{"formula": "monoclinic SrTiRuO6", "sg": "No. 3", "xc": "DFT-r2SCAN", "remark": "has imaginary modes; without LO-TO splitting", "highest optical phonon frequency at Γ [cm⁻¹]": 731}
{"formula": "trigonal SrAg2(CO3)2", "sg": "No. 147", "xc": "r2SCAN+rVV10", "remark": "has imaginary modes; without LO-TO splitting", "highest optical phonon frequency at Γ [cm⁻¹]": 1404}
{"formula": "beta-gallium(III) selenide", "xc": "DFT-r2SCAN", "remark": "without LO-TO splitting", "highest optical phonon frequency at Γ [cm⁻¹]": 284}
{"formula": "tetragonal AlAs (aluminum arsenide)", "sg": "No. 136", "xc": "DFT-r2SCAN", "remark": "without LO-TO splitting", "highest optical phonon frequency at Γ [cm⁻¹]": 378, "experimental value": "AlAs (zinc blende, F-43m): highest zone-centre phonon 363 cm⁻¹ (Raman)"}
{"formula": "cubic Er6Cu16Al7", "sg": "No. 225", "xc": "DFT-r2SCAN", "remark": "without LO-TO splitting", "highest optical phonon frequency at Γ [cm⁻¹]": 339}
{"formula": "orthorhombic CsH (cesium hydride)", "sg": "No. 63", "xc": "r2SCAN+rVV10", "remark": "without LO-TO splitting", "highest optical phonon frequency at Γ [cm⁻¹]": 535}
{"formula": "orthorhombic Rb2SbF5 (rubidium pentafluoroantimonate)", "sg": "No. 63", "xc": "DFT-r2SCAN", "remark": "without LO-TO splitting", "highest optical phonon frequency at Γ [cm⁻¹]": 541}
{"formula": "monoclinic LaAs2P3", "sg": "No. 11", "xc": "DFT-r2SCAN", "remark": "without LO-TO splitting", "highest optical phonon frequency at Γ [cm⁻¹]": 469}
{"formula": "triclinic C8H10CoN4O6S2", "sg": "No. 2", "xc": "r2SCAN+rVV10", "remark": "without LO-TO splitting", "highest optical phonon frequency at Γ [cm⁻¹]": 3493}
{"formula": "MnGeO3", "sg": "C2/c", "xc": "r2SCAN+U", "remark": "without LO-TO splitting", "highest optical phonon frequency at Γ [cm⁻¹]": 823}
{"formula": "monoclinic WSb2O6", "sg": "No. 4", "xc": "DFT-r2SCAN", "remark": "without LO-TO splitting", "highest optical phonon frequency at Γ [cm⁻¹]": 981, "experimental value": "WSb2O6 (P-1): highest zone-centre phonon 884 cm⁻¹ (nanostructure, 295 K, Raman)"}
{"formula": "YSc2N3", "sg": "P-3m1", "xc": "DFT-r2SCAN", "remark": "without LO-TO splitting", "highest optical phonon frequency at Γ [cm⁻¹]": 635}